We ran rigid-ion Morse (force field) on rutile (titanium dioxide) (+1.5% biaxial strain in the (100) plane) and found that its volume is 10.6 Å³ per atom. Measurements on unstrained TiO2 (P42/mnm) find a volume of 10.39 Å³/atom (300 K, diffraction).